Simulation summary

Task: estimate the optB88-vdW result for HfNI (R-3m).
Answer: average volume per atom 21.2 A^3/atom

In experiments on CrSi2 (P6222), the highest zone-centre phonon is 456 cm⁻¹ (the highest Raman-active mode, at 295 K, by Raman spectroscopy, on a single crystal).
Task: estimate the DFT-PBEsol result for hexagonal chromium disilicide (P6_422, No. 181) (-1.2% axial strain in the [0001] direction) (remark: without LO-TO splitting).
Answer: highest-frequency Γ mode without LO–TO splitting 493 cm^-1

Q: What does PBE+D3(BJ) give for orthorhombic B2NP (Pmm2, No. 25)?
A: The average volume per atom is 12.0 A^3/atom.

Measurements on PbS (Fm-3m) find a highest zone-centre phonon of 65 cm⁻¹ (at 300 K).
Q: What does PET-MAD-S 1.6 (machine-learned potential) give for galena (PbS) (Fm-3m) (remark: without LO-TO splitting)?
A: The highest-frequency Γ mode without LO–TO splitting is 72 cm^-1.

Measurements on YMnO3 (hexagonal YMnO3 type, P63cm) find an ordered moment of 3.5 μB (for Mn, neutron diffraction).
Q: What does DFT-PBEsol give for paraelectric hexagonal yttrium manganate (P6_3/mmc, No. 194) (ferromagnetic order)?
A: The maximum local spin moment is 3.628 μB.

Task: estimate the PBE+D3(BJ) result for trigonal TaWSSe3 (P3m1, No. 156) (biaxially strained by +1.5% in the (0001) plane).
Answer: average volume per atom 20.4 A^3/atom

Q: What does DFT-r2SCAN give for trigonal WTaS3Se (P3m1, No. 156) (remark: doubtful: it includes the strain energy of another functional's geometry)?
A: The E_f is -0.95 eV per atom.

Measurements on SiO2 (amorphous) find an electron mass of 0.5 m_e (film, tunnelling effective mass, thermally grown thin oxide, Fowler-Nordheim tunnelling).
Q: What does SCAN give for hexagonal silicon(IV) oxide (P6_222, No. 180)?
A: The electron band mass is 0.52 m0.

Q: What does rev-vdW-DF2 give for Hf2PtS4Se2 (P-3m1)?
A: The D_calc is 7.117 g cm⁻³, the average nearest-neighbor distance ⟨dNN⟩ is 2.524 Å, the lattice parameter a is 3.634 Å, the lattice parameter c is 17.10 Å and the average of the 6 shortest interatomic distances from the Hf site is 2.601 Å.

Q: What does vdW-DF-cx give for tetragonal KNaAl2Te4 (I422, No. 97) (uniaxial ε_[001] = +3%, ε⊥ = 0)?
A: The strain energy per atom is 6.297 meV per atom and the tension-positive uniaxial stress is 2.082 GPa.

Q: What does DFT-PBEsol give for Pb2MgS2Se (P-3m1) (+1% biaxial strain in the (0001) plane)?
A: The lowest zone-centre optic mode frequency (negative when imaginary) is 50.01 cm^-1.

Q: What does DFT (LDA) give for ZrHfSiO6 (P2)?
A: The electron band mass is 0.58 m0.

Task: estimate the PBE+U result for orthorhombic Mg3NiSi2O8 (Pmc2_1, No. 26).
Answer: maximum local spin moment 1.810 μB

Task: estimate the DFT (LDA) result for PtHgIn (P3m1) (P3m1 order with 33% unlike pairs) (remark: doubtful: it includes the strain energy of another functional's geometry).
Answer: total energy with respect to the P3m1 configuration with 67% unlike-atom pairs -6.034 meV per atom

Q: What does DFT-PBEsol give for orthorhombic TiTaCoAl (Pmmm, No. 47)?
A: The mean density of states in a window of roughly ±0.2 eV centred on EF is 1.033 states/eV per atom and the ⟨vF⟩ is 3.341 10⁵ m/s.

Q: What does DFT-r2SCAN give for RuB2 (Pmmn) (+2.4% biaxial strain in the (001) plane, other dimensions held)?
A: The lowest zone-centre optic mode frequency (negative when imaginary) is 127.0 cm^-1.